With PBE, we obtain for Ru2PtAgAl [I4mm] (on the lattice of Ru2PtCuAl) a calculated band gap of 0.00 eV.

With PBEsol, we obtain for cubic BaTiO3 a volume of 12.5 Å³/atom. As measured, it has a volume of 12.87 Å³/atom (diffraction).

With PBEsol, we obtain for hexagonal LiI (+2.4% biaxial strain parallel to (0001)) a mean electronic relative permittivity of 3.151, a long-wavelength refractive index (mean over directions) of 1.775 and a birefringence (extraordinary less ordinary index) of 0.020. As measured, unstrained LiI (Fm-3m) has an electronic permittivity of 3.8. As measured, unstrained LiI (NaCl type, Fm-3m) has a refractive index of 1.955 (at 589 nm, 291 K).

Calculations on orthorhombic potassium aluminum zirconium oxide (KAlZr2O6) [Amm2, orthorhombic] with SevenNet-l3i5 (machine-learned potential) yield a lowest optical phonon at the zone centre (negative if imaginary) of 75.59 cm⁻¹.

With PBE, we obtain for a nanosheet of MgSiS3 (remark: doubtful) a work function of 6.88 eV.

Calculations on cubic Te [Pm-3m, cubic] (shear strain of +3.38% between the [100] and [001] directions) with PBE yield a calculated band gap of 0.00 eV. As measured, unstrained Te (trigonal) has a band gap of 0.33 eV (thermal gap).

Calculations on AlSb [Pmmn] (-0.8% biaxial strain in the (100) plane) with WC yield a calculated band gap of 0.00 eV. As measured, unstrained AlSb (sphalerite, F-43m) has a band gap of 1.6 eV (298 K).

Calculations on orthorhombic manganese nickel gallium oxide (MnNiGaO4) [Imma, orthorhombic] with r²SCAN yield a largest spin moment on one atom of 4.110 μB.

With PBE, we obtain for DyMn4Ge8 [I4/mmm] an energy of formation of -0.06 eV/atom.

Calculations on β-FeB [Pnma] (-1.2% biaxial strain in the (001) plane) with SevenNet-l3i5 (machine-learned potential) yield an energy relative to the unstrained cell of 2.598 meV/atom and a mean in-plane stress, positive in tension of -4.354 GPa.

With r²SCAN, we obtain for fcc Cu an elastic constant C44 of 92.22 GPa, a Poisson's ratio (Hill average) of 0.343, a longitudinal speed of sound in a polycrystal of 5.113 km/s, a transverse speed of sound in a polycrystal of 2.498 km/s and an elastic Debye temperature of 370.6 K. Experimentally, it has a C44 of 75 GPa (cubic, single crystal, 298 K), a Poisson's ratio of 0.34 (fcc, 293 K), a longitudinal speed of sound of 5 km/s (298 K), a transverse speed of sound of 2243 m/s (polycrystal, unstressed, polarised parallel to later stress axis, EMAR) and a Debye temperature of 343 K (compiled low-temperature limit).

Calculations on rhombohedral Al2PAs [R3m, rhombohedral] (+1% (0001) biaxial strain, out-of-plane dimension fixed) with HSE06@PBE yield a calculated smallest direct gap of 2.871 eV.

With PBEsol, we obtain for cubic Mg-Cd compound Mg3Cd [Pm-3m, cubic] a density of 3.611 g/cm³, a mean distance to the nearest neighbour of 3.112 Å, a lattice constant a of 4.401 Å and a mean distance from the Cd site to its 12 nearest neighbours of 3.112 Å.

With MACE-MPA-0 (machine-learned potential), we obtain for MnFeCo3Ni3 [R-3m] (-0.75% biaxial strain in the (0001) plane) an energy relative to the unstrained cell of 1.604 meV/atom and a mean in-plane stress, positive in tension of -3.094 GPa.

Calculations on cubic BN (+3% uniaxial deformation along [111]) with r²SCAN yield a volume of 6.0 Å³/atom. In experiments on unstrained BN (F-43m), the volume is 5.91 Å³/atom (diffraction).

Calculations on orthorhombic hafnium silicide (HfSi) [Cmmm, orthorhombic] (with the lattice vectors of TiSi) with optB88-vdW (remark: doubtful) yield a density of states within about 0.2 eV of the Fermi level of 0.325 states/eV per atom.